DFT results

crystal & space group & case & observed & method & remark & result \\
\hline
TiNiPt2AlGa & Pmm2, #25 & Pmm2 configuration, 0% heteroatomic pairs & - & optPBE-vdW & - & DOS within ~0.4 eV of EF 0.686 states/eV per atom \\
Ba3Sr5Ti8O24 & P4/mmm, #123 & - & - & r2SCAN meta-GGA & - & average volume per atom 12.3 Å^3/atom \\
ScTa6Nb2 & P-3m1 & - & - & DFT (PBEsol) & - & DOS within ~0.2 eV of EF 1.248 states/eV per atom \\
V2Pt3 & Immm, #71 & (100)-plane biaxial strain: -1.5% & - & r2SCAN meta-GGA & - & lattice parameter a 2.735 Å; lattice constant b 3.768 Å; lattice parameter c 13.62 Å; calculated density 16.26 g/cm^3; mean nearest-neighbour distance 2.642 Å; distance from platinum to the closest atom in its first coordination shell 2.638 Å \\
AlNbO4 & P21212 & +1% biaxial strain in the (100) plane & unstrained AlNbO4 (C2/m): static permittivity 12 (ceramic, at microwave frequency) & DFT (PBEsol) & - & εs 50.2 \\
NiRhF6 & P-3, #147 & - & - & OFR2 & - & maximum atom-resolved spin moment 1.592 Bohr magnetons \\
Lu2NO & R-3m, #166 & - & - & DFT (PBEsol) & - & average volume per atom 12.8 Å^3/atom \\
KCdCO3H & P-6m2, #187 & - & - & DFT (PBEsol) & doubtful & harmonic average of the effective mass of holes over crystal directions 4.109 mₑ \\
NiN4H6O4 & C2/m & - & - & rev-vdW-DF2 & - & strong-absorption onset (α = 10 μm⁻¹) 2.610 eV; reflectance (589 nm) 14.82 %; index of refraction at 589 nm 2.250; imaginary refractive index (589 nm) 0.052; index of refraction at 193 nm 1.296; imaginary refractive index (193 nm) 0.159 \\
In7AlSb8 & Pmm2 & -1.5% uniaxial strain along [001] & - & DFT (PBEsol) & - & average volume per atom 26.0 Å^3/atom \\
Ta3Co5 & Cmmm, #65 & uniaxial strain ε = -1.2% along [010] & - & r2SCAN meta-GGA & - & lattice parameter a 6.891 Å; lattice constant b 7.702 Å; lattice parameter c 3.878 Å; calculated density 13.51 g/cm^3; mean nearest-neighbour distance 2.514 Å; distance from cobalt to the closest atom in its first coordination shell 2.479 Å \\
MnFe4Co4Ni & P4mm & on the lattice of MnFe4Pt4Ni & - & MS1 & - & DOS within ~0.2 eV of EF 0.728 states/eV per atom; spin polarization ratio near the Fermi energy -61.37 %; maximum atom-resolved spin moment 3.881 Bohr magnetons \\
Sr6TaO8 & Fm-3m, #225 & (001)-plane biaxial strain: -1% & - & SevenNet-l3i5 (machine-learned potential) & - & energy relative to the unstrained structure 1.495 meV/atom; average of the two in-plane principal stresses (tension taken as positive) -1.352 GPa \\
AgCd2InSe4 & Cm, #8 & - & - & PBEsol+D3 & - & computed energy band gap 0.00 eV \\
NbMo6 & R-3m, #166 & (0001)-plane biaxial strain: -1.2% & - & r2SCAN meta-GGA & - & DOS within ~0.2 eV of EF 0.478 states/eV per atom; energy relative to the unstrained structure 5.847 meV/atom; average of the two in-plane principal stresses (tension taken as positive) -4.709 GPa \\
SnPtSSe3 & Pm & - & - & r2SCAN meta-GGA & doubtful: it includes the strain energy of another functional's geometry & formation energy per atom -0.45 eV atom⁻¹ \\
C4H8N10O8 & P-1, #2 & - & - & r2SCAN+D3(BJ) & without LO-TO splitting & highest Γ-point phonon frequency 3472 1/cm \\
BaYPdNiO5 & P4mm, #99 & at a pressure of 7.5 GPa & - & SOGGA & - & DOS within ~0.2 eV of EF 0.254 states/eV per atom \\
Zr4Ta2SiC4 & C2/m, #12 & at a pressure of 2 GPa & - & r2SCAN meta-GGA & - & DOS within ~0.4 eV of EF 0.314 states/eV per atom \\
Sr3Ta2HfO9 & P-3m1 & - & - & DFT (PBEsol) & - & DOS within ~0.4 eV of EF 0.205 states/eV per atom; modulus of rigidity (Hill average) 84.14 GPa; isotropic Young's modulus in the Voigt–Reuss–Hill (VRH) scheme 219.7 GPa; single-crystal elastic constant C11 294.4 GPa; single-crystal elastic constant C12 121.3 GPa; single-crystal elastic constant C13 150.6 GPa \\
perovskite-type SmRh3B & - & - & a = 4.195 Å (diffraction) & DFT (PBEsol) & - & lattice parameter a 4.179 Å; calculated density 10.69 g/cm^3; mean nearest-neighbour distance 2.263 Å \\
CuScSnSe4 & Imma, #74 & - & - & r2SCAN meta-GGA & - & computed energy band gap 0.00 eV \\
RhPt5Al4 & P4/mmm, #123 & - & - & MACE-MPA-0 (machine-learned potential) & - & lowest q = 0 optical phonon frequency ν_opt (minus sign if imaginary) 36.26 1/cm \\
Mo2IrNiSi2 & F-43m & - & - & DFT (PBEsol) & - & average volume per atom 15.2 Å^3/atom \\